[LDA] Al₃P₂As (Imm2), +1.6% biaxial strain parallel to (001): theoretical smallest direct gap = 1.477 eV
[revTPSS] Ge₂BiGaSe₅ (P3m1) (remark: doubtful: it includes the strain energy of another functional's geometry): formation energy = -0.3 eV per atom
[PBEsol] Zr₄S₇Se (R3m) (remark: doubtful: the gap is so narrow that the bands may be inverted): hole mass (harmonic mean over directions) = 0.457 m_e
[Stillinger-Weber (force field)] Zn₂SeTe (P1): volume = 26 Å³ per atom
[Stillinger-Weber (force field)] Cd2SSe (Pmc21), Pmc21 order with 25% unlike pairs: volume = 26 Å³ per atom
[MS2] L10 PdZn (P4/mmm): theoretical band gap = 0.0 eV
[TPSS] SnBiBr (P3m1): density of states within about 0.2 eV of the Fermi level = 0.433 states/eV per atom, mean Fermi velocity = 7.899 10⁵ m/s
[LDA] ZnPbO₂ (P4mm), -3% [100] uniaxial strain: electron effective mass = 0.52 electron masses
[PET-OMat-S (machine-learned potential)] Fe₃In₂ (R3̄m): lowest optical phonon at the zone centre (negative if imaginary) = 73.16 cm⁻¹
[PET-OMat-S (machine-learned potential)] GeSnO₃ (Amm2) (remark: without LO-TO splitting): highest zone-center phonon = 662 cm⁻¹
[MACE-MPA-0 (machine-learned potential)] Pt₃NiGeSi₃ (Pm): shear modulus (Hill average) = 66.11 GPa, Young's modulus (Hill average) = 175.7 GPa, Poisson's ratio (Hill average) = 0.329, longitudinal speed of sound in a polycrystal = 4.809 km/s, transverse speed of sound in a polycrystal = 2.429 km/s, elastic Debye temperature = 330.0 K
[rigid-ion Morse (force field)] SnGe₂SiO₈ (Imm2), at 8 GPa: volume = 9 Å³ per atom
[PBEsol] Ba2TiPbO6 (Amm2), -4.5% uniaxial strain along [100]: volume = 14 Å³ per atom
[MACE-MPA-0 (machine-learned potential)] HfNbN₂ (P3m1) (remark: doubtful: it relaxed to a cell whose proportions differ from the given one's by over 8%): lowest optical phonon at the zone centre (negative if imaginary) = 71.51 cm⁻¹
[PBE+D3(BJ)] HfZrCl₈ (P2), +2% biaxial strain parallel to (100): volume = 28 Å³ per atom
[r2SCAN] RbAgIn₂Br₈ (P1̄), at 1 GPa: lattice constant a = 6.846 Å, lattice constant b = 7.319 Å, lattice constant c = 7.402 Å, density = 4.862 g/cm³, mean distance to the nearest neighbour = 2.703 Å, shortest distance from In to its first shell of neighbours = 2.567 Å
[r2SCAN] CdZnO₂ (P3m1), +1.5% biaxial strain parallel to (0001): strain normal to the (0001) plane = -1.528 %
[PET-OMat-S (machine-learned potential)] Ti2TaNb3N6 (Cm), -1.2% biaxial strain in the (100) plane: energy relative to the unstrained cell = 5.798 meV/atom, mean in-plane stress, positive in tension = -7.675 GPa
[PBE+U] cuprite copper(I) oxide, -1.5% [111] uniaxial strain (remark: without LO-TO splitting): highest zone-center phonon = 591 cm⁻¹; vs experiment: unstrained Cu2O (cuprite, Pn-3m): highest zone-centre phonon = 605 cm⁻¹ (single crystal, infrared reflectance with Kramers-Kronig transformation)
[PET-OMat-S (machine-learned potential)] TiFePdSi2 (I-4m2): bulk modulus = 163 GPa
[SevenNet-0 (machine-learned potential)] K₂Ba₃Sr₃ (R3m): formation energy = 0.1 eV per atom
[PBE] K₂TaNbS₆ (Pmm2): density = 3.539 g/cm³, mean distance to the nearest neighbour = 2.525 Å, lattice constant a = 4.715 Å, lattice constant b = 9.444 Å, lattice constant c = 5.737 Å, mean distance from the S site to its first shell of neighbours = 2.384 Å
[PBEsol] FeCoPdNi (Pmmm): volume = 12 Å³ per atom
[PBE] Cd₂AsCl (P3m1), +2.4% biaxial strain parallel to (0001): lattice constant a = 4.600 Å, lattice constant c = 6.869 Å, density = 4.422 g/cm³, mean distance to the nearest neighbour = 2.666 Å, shortest distance from As to its first shell of neighbours = 2.572 Å, longest distance from As to its first shell of neighbours = 2.662 Å
[PBEsol] AuCoIn (P6₃/mmc): formation energy = 0.1 eV per atom
[r2SCAN] FeNi₃ (P4/mmm): volume = 11 Å³ per atom; vs experiment: FeNi3 (Pm-3m): volume = 11.14 Å³/atom (diffraction)
[TPSS] Li₂TaNbS₆ (R3): electron effective mass = 0.55 electron masses
[PBE] Ba2SrTi3O9 (P4/mmm), +0.5% uniaxial strain along [001]: mean transverse strain = -0.127 %
[MACE-MPA-0 (machine-learned potential)] LaTiAl₂O₆ (I4̄2m): formation energy = -3.1 eV per atom
[rVV10] scandium(III) chloride (R3̄): density = 2.447 g/cm³, mean distance to the nearest neighbour = 2.505 Å, lattice constant a = 6.383 Å, lattice constant c = 17.46 Å, mean distance from the Sc site to its 6 nearest neighbours = 2.506 Å; vs experiment: density = 2.39 g/cm³ (D0_5 type), a = 6.38, c = 17.78 Å (α-TiCl3 type, X-ray diffraction)
[LDA] Ba₃S₂Se (P6̄m2): mean electronic relative permittivity = 5.288, long-wavelength refractive index (mean over directions) = 2.300, birefringence (extraordinary less ordinary index) = 0.076
[rev-vdW-DF2] V4Se3Te5 (P3m1): density of states within about 0.4 eV of the Fermi level = 0.586 states/eV per atom, spin polarisation near the Fermi level = -16.47 %, largest spin moment on one atom = 0.873 μB